formula; space group; system; functional; remark; result; observed
Y2SbTe; P4/mmm, tetragonal; (110) face, slab thickness = 18.3 Å; DFT-HSE06; doubtful; electronic density of states near the Fermi level (within about 0.2 eV) 0.302 states/eV per atom; -
PdNi3N; Cm, monoclinic; V_Ni (q = 0) defect (site 2 of 4), supercell of 30 atoms; DFT-r2SCAN; -; "avg. 1NN radial relaxation around the defect (+ outward, − inward) 0.121 Å; displacement d_max of the most displaced host atom 0.162 Å"; -
Sr3ZrAl2O9; P-3m1, trigonal; -; DFT-r2SCAN; -; "lattice parameter a 5.521 Å; unit-cell parameter c 6.804 Å"; -
Pt5Se8Te2; P-3m1; neutral Pt interstitial, 45-atom cell, from the pure elements; r2SCAN+D3(BJ); -; ΔEf 1.31 eV; -
MgZn5STe3Se2; Pm, monoclinic; -; B1WC; doubtful: it includes the strain energy of another functional's geometry; mixing enthalpy with respect to Pm MgZn5SSe5 and Pm MgZn5STe5 20.16 meV atom⁻¹; -
Ni2Cu3Al3; P-62m, hexagonal; -; DFT-PBEsol; -; bulk modulus B0 152 GPa; -
Au5AgSi; P4/mmm, tetragonal; Ag_i (q = 0) defect, supercell size: 28 atoms, reference: pure elements; AM05; doubtful: it includes the strain energy of another functional's geometry; ΔEf 0.38 eV; -
Ga5Al2As4Sb3; Cm, monoclinic; S_As defect (site 4 of 4), substituted fraction x = 1/12; SCAN+rVV10; doubtful: it includes the strain energy of another functional's geometry; substitution energy E_sub 0.04 eV; -
CaIrIn2; Cmcm, orthorhombic; (010) face, slab thickness = 10.4 Å; DFT-r2SCAN; -; surface energy per unit area 0.78 J m-2; -
scheelite LuVO4; -; Gd_Lu defect, substituted fraction x = 1/4; DFT-r2SCAN; -; "calculated width of the largest electronic gap close to EF 2.956 eV; calculated energy gap between occupied and unoccupied states 2.956 eV"; undoped LuVO4 (I41/amd): band gap 3.8 eV (single crystal)
WMoSSe3; Pm; sheet, 2 layers; r2SCAN+D3(BJ); -; "average nearest-neighbor distance 2.466 Å; separation of the outermost nuclei along the surface normal 9.854 Å; mean interlayer spacing ⟨d⟩ 6.483 Å"; -
YPdBC; P4/nmm, tetragonal; (100) face, slab thickness = 5.6 Å; DFT-HSE06; doubtful: it includes the strain energy of another functional's geometry; surface energy per unit area 1.96 J m-2; -
ordered AlSb0.75P0.25; P-43m, cubic; Te_Sb defect, substituted fraction x = 1/24; TASK; -; "calculated width of the largest electronic gap close to EF 1.684 eV; calculated energy gap between occupied and unoccupied states 0.000 eV"; -
Ge; P-3m1, trigonal; Cr_Ge defect, substituted fraction x = 1/36; optB86b-vdW+SOC; doubtful: the moment doesn't fit the electron count, so bands are partly filled on this k-mesh; "net magnetic moment of the simulation cell (spin only) 2.624 μ_B; maximum local spin moment 2.821 μ_B; largest orbital moment magnitude on any atom 0.018 μ_B"; -
SrH2PbO2Br2; Cm; (010) surface, 10.1 Å film; sX-LDA; -; ionization energy 6.23 eV; -
V4AlSe8; F-43m, cubic; (001) face, slab thickness = 10.1 Å; PBEsol+DMFT; -; "maximum PM-phase persistent d-shell moment 1.757 μ_B; maximum short-time (τ = 0) d-shell moment 2.326 μ_B"; -
ordered Hf0.5Zr0.5Se1.5Te0.5; C2/m, monoclinic; -; PET-OMat-S+D3(BJ) (machine-learned potential); -; ΔHf -1.21 eV per atom; -
Cd2HgO3; Imm2, orthorhombic; (010) face, slab thickness = 5.4 Å; DFT (LDA); -; ionization energy 5.82 eV; -
Zr2NiS4; Cm, monoclinic; (010) face, slab thickness = 5.5 Å; DFT-HSE06; -; ionization energy 5.13 eV; -
CoCu; R-3m, rhombohedral; (10-11) face, slab thickness = 4.3 Å; DFT-HSE06; -; E_vac − EF 4.40 eV; -
Zr6IrSn2; P-62m, hexagonal; Pb_Sn defect, substituted fraction x = 1/6; DFT-r2SCAN; -; substitution energy E_sub 0.64 eV; -
TiNbCN; P-6m2, hexagonal; -; PET-MAD-S 1.6 (machine-learned potential); -; "C44 129.4 GPa; Poisson's ratio νH in the Hill approximation 0.291"; TiNbCN (alloy, Fm-3m): Poisson's ratio 0.22 (sound velocity)
Cs2AgAuTe2; P-6m2, hexagonal; (11-20) face, slab thickness = 4.7 Å; DFT (LDA); -; ionization energy 3.60 eV; -
AgBC4N4; P-43m; As substituting for N, 1 in 16; r2SCANh; -; "calculated width of the largest electronic gap close to EF 4.655 eV; calculated energy gap between occupied and unoccupied states 4.655 eV"; -
NbW4S8Se2; Cm, monoclinic; -; rVV10; -; cell volume per atom 19.3 Å3/atom; -
ordered Ga1.5Al0.5NP; R3m, rhombohedral; -; r2SCAN+SOC; doubtful: it includes the strain energy of another functional's geometry; ΔHf -0.39 eV per atom; -
MnFe5Ni; I4mm; -; SOGGA; doubtful; magnetic moment per atom 1.36 μ_B/atom; -
ScTiPd2; P4/mmm, tetragonal; Sc_Pd (q = 0) defect, supercell size: 32 atoms, reference: pure elements; vdW-DF3-opt2; doubtful: it includes the strain energy of another functional's geometry; ΔEf 1.81 eV; -
B11 TiAu; P4/nmm; Na substituting for Ti, 25% Na; DFT-r2SCAN; -; electronic density of states near the Fermi level (within about 0.4 eV) 1.012 states/eV per atom; -
full-Heusler MnCo2Ge; -; Ta_Ge defect, dopant: Ta, 25%; HSE12; -; "electronic density of states near the Fermi level (within about 0.4 eV) 0.304 states/eV per atom; spin polarisation of the electronic states near the Fermi level -23.67 %; net magnetic moment of the simulation cell (spin only) 27.74 μ_B; maximum local spin moment 4.016 μ_B"; -
MgYPd5AsP; P4mm, tetragonal; -; MACE-MPA-0 (machine-learned potential); -; "aggregate shear-wave velocity VS 1.989 km s⁻¹; Debye temperature (elastic) 261.6 K"; -
Pd3Cu; Pm-3m; -; DFT-HSE06; -; electronic density of states near the Fermi level (within about 0.2 eV) 0.706 states/eV per atom; -